alpha-cesium chloride [Pm3̄m, no. 221], neutral V_Cs center, 32-atom cell; PBE (remark: doubtful: the moment doesn't fit the electron count, so bands are partly filled on this k-mesh); calculated widest DOS gap near the Fermi level EF 5.249 eV; calculated HOMO-LUMO energy gap ΔEHL 0.000 eV; vs experiment: undoped CsCl (CsCl type, Pm-3m): band gap = 8.3 eV (mostly low-temperature values)
hexagonal zinc sulfide, (112̄0) facet, 3.8 Å film; r2SCAN; average nearest-neighbor distance 2.244 Å; slab thickness between the outermost nuclei 2.146 Å; separation of the closest pair of atoms 2.244 Å
D019 Ti3Ga [P63/mmc]; LDA; density of states N(E) averaged over approximately EF ± 0.4 eV 1.017 states/eV per atom
Rh₃CoNi₂ [R32, no. 155]; LDA (VWN); density of states N(E) averaged over approximately EF ± 0.4 eV 1.433 states/eV per atom; spin polarization P close to the Fermi level -15.31 %; maximum atom-resolved spin moment 1.921 Bohr magnetons
TiGeO₄ [I4₁/a, no. 88], neutral Ti_Ge center, 24-atom cell, from the pure elements; SevenNet-0+D3(BJ) (machine-learned potential); defect formation enthalpy ΔHf -4.09 eV
ordered PtGe₀.₅Si₀.₅, film, in (100) orientation,, about 8 Å thick ({110} on the underlying tetragonal axes); RPBE; WF 4.73 eV
AlB2-type ThAl₂, (112̄0) facet, 6.6 Å film; PBEsol; WF 4.12 eV
1T-SnSe2 [P-3m1], sheet, 2 layers; PBE0@PBE; IP 6.76 eV
CuNi₅O₈ [F4̄3m, no. 216]; SevenNet-0 (machine-learned potential); highest phonon frequency at q = 0 for the cell used in the calculation 398.9 cm-1; mixing energy relative to Ni₃O₄ and Cu₃O₄ in the Fd3̄m structure -21.40 meV atom⁻¹
CoNi3Si4 [Pm], neutral Co-on-Si antisite (site 1 of 4), 32-atom cell; PBEsol; average outward relaxation of the first-neighbor shell around the defect 0.022 Å; displacement d_max of the most displaced host atom 0.175 Å
GeSi₂C₂Sn [P3m1, no. 156]; SevenNet-l3i5 (machine-learned potential); c44 52.37 GPa
ordered Hf₀.₅Ti₀.₅Si [P2₁/m, no. 11], Nb_Hf center, 1 in 8; revPBE; density of states N(E) averaged over approximately EF ± 0.4 eV 0.375 states/eV per atom
carbon (C) [Fd3̄m, no. 227], (110) facet, 3.8 Å film, hydrogen-capped; LDA; calculated smallest direct gap 3.519 eV; vs experiment: bulk C (diamond, Fd-3m): smallest direct gap = 7.3 eV (Γ25'v to Γ15c)
In₅GaAl₄P₄As₆ [Pm, no. 6]; PET-OMAD-S (machine-learned potential); cell volume per atom 24.3 Å3/atom
FePt₂Ni [Pmmm, no. 47], (110) facet, 4.3 Å film; PET-OMat-S (machine-learned potential); surface formation energy 1.66 J/m2
SiGe₄C [Cm, no. 8]; PET-OMat-S (machine-learned potential); E_form 0.36 eV atom⁻¹
Ga₅AlSb₄As₂ [C2, no. 5]; r2SCAN; E_form -0.30 eV atom⁻¹
K2PdCl4 [P4/mmm], neutral K vacancy, 28-atom cell; r2SCAN; average outward relaxation of the first-neighbor shell around the defect 0.060 Å; displacement d_max of the most displaced host atom 0.153 Å
ordered In₀.₅Ga₀.₅Sb [P3m1, no. 156], (112̄0) facet, 4.5 Å film; PBE; electron affinity 3.71 eV
TaWN₂ [Imm2, no. 44], neutral Ta_W center, 32-atom cell, from the pure elements; r2SCAN; defect formation enthalpy ΔHf -2.33 eV
YAl₃N₄ [C2/m, no. 12], (100) facet, 14.8 Å film; HSE06@PBE; IP 4.43 eV
Rb₂AgInBr₃Cl₃ [Fmm2, no. 42]; SCAN (remark: doubtful: it includes the strain energy of another functional's geometry); mixing energy relative to Rb₂AgInBr₆ and Rb₂AgInCl₆ in the Fm3̄m structure 4.236 meV atom⁻¹
AlIn₂GaP₄ [Pm, no. 6]; GFN1-xTB (tight binding); cell volume per atom 23.8 Å3/atom
CoNiB2 [Pmc21]; PBE; E_form -0.31 eV atom⁻¹
HfSSe [P2₁/m, no. 11], 2D sheet, 2 layers; LDA; calculated smallest direct gap 0.720 eV
Sc3InN4 [P4/mmm], O substituting for N (next to 6 Sc), 1 in 16; PBEsol (remark: doubtful); calculated widest DOS gap near the Fermi level EF 0.342 eV
SiGe3O8 [P-4m2]; HSE06@PBE; calculated E_gap 5.44 eV
MoGeSi [I4mm, no. 107], (110) facet, 7.0 Å film; MACE-MPA-0 (machine-learned potential); surface formation energy 1.59 J/m2
SrCa2F6 [I4/mmm]; PBEsol; a 3.910 Å; lattice parameter c 16.69 Å; crystal density 3.666 g/cm3; average nearest-neighbor distance 2.382 Å; separation of the closest pair of atoms 2.370 Å
Ge2SSe [P21/m], sheet, 1 layer; LDA; IP 4.92 eV; vs experiment: Ge2SSe (alloy, Pnma): ionisation energy = 5.6 eV (XPS)
YB6 [Pm-3m], neutral Y interstitial, 28-atom cell, Y-rich; PET-OMAD-S (machine-learned potential); defect formation enthalpy ΔHf 3.08 eV
GeCrTe₃, 2D sheet; MS2; IP 5.17 eV